{"formula": "beta-quartz SiO₂", "case": "-1.5% biaxial strain parallel to (101̄0)", "xc": "GLLB-SC", "calculated smallest direct gap [eV]": 9.928, "experiment": "unstrained SiO2 (P42/mnm): optical gap 8.75 eV (single crystal, 290 K, optical absorption threshold)"}
{"formula": "Sc6VTe2", "sg": "P-62m", "xc": "PBE", "density of states within about 0.2 eV of the Fermi level [states/eV per atom]": 0.727}